compound, symmetry, case, method, remark, result, observed
TaNbC2, P-6m2, -, DFT-r2SCAN, -, B_0 292 GPa, -
IrCu, "P-6m2, No. 187", -, PET-OMAD-S (machine-learned potential), without LO-TO splitting, highest optical phonon frequency at Γ 246 cm-1, -
zincblende boron nitride, -, at 5 GPa, DFT-PBEsol, -, Hill-averaged Poisson ratio 0.130; polycrystalline longitudinal elastic wave velocity v_l 16.23 km s⁻¹; aggregate shear-wave velocity V_S 10.58 km s⁻¹; Debye temperature from elastic wave velocities 1923 K, "BN (F-43m): Poisson's ratio = 0.12 (single crystal, dense-aggregate value from single-crystal elastic constants); BN (cubic, zinc blende, F-43m) at ambient pressure: Debye temperature = 1730 K; BN (zinc blende, F-43m) at ambient pressure: longitudinal speed of sound = 16420 m/s (average calculated from measured elastic moduli), transverse speed of sound = 11200 m/s (orientational average, inelastic X-ray scattering)"
zinc-blende CdTe, F-43m, -, SCAN, -, atomic volume 34 Å³/atom, volume = 34.01 Å³/atom (diffraction)